DFT results

r²SCAN+D4 gives RbAgH2I4 (I222) (remark: without LO-TO splitting) a top optical phonon of 712 cm-1.
HSE predicts that ScZn2 (P6/mmm) (-2% biaxial strain in the (0001) plane) (remark: without LO-TO splitting) has a top optical phonon of 237 cm-1.
GGA-PBEsol gives AlInO2 (#107) (-2% [110] uniaxial strain) (remark: without LO-TO splitting) a top optical phonon of 661 cm-1.
r²SCAN predicts that Rb2Pt (#225) (remark: without LO-TO splitting) has a top optical phonon of 76 cm-1.
rVV10 predicts that GaSnSe3 (#162) (ε_biax = +1.5% in the (0001) plane) (remark: without LO-TO splitting) has a top optical phonon of 208 cm-1.
r²SCAN+D3(BJ) gives orthorhombic CuGeO3 (Pmma) (-1.5% uniaxial strain along [010], other dimensions held) (remark: not the ground state; without LO-TO splitting) a top optical phonon of 870 cm-1. When unstrained CuGeO3 (orthorhombic, Pmma) is measured, the highest zone-centre phonon is 880 cm⁻¹ (powder, 300 K, FT-Raman spectroscopy).
GGA-PBEsol gives PbGeSeTe (#160) (remark: without LO-TO splitting) a top optical phonon of 154 cm-1.
GFN1-xTB (tight binding) predicts that NbPt2S2Se4 (#156) (remark: without LO-TO splitting) has a top optical phonon of 271 cm-1.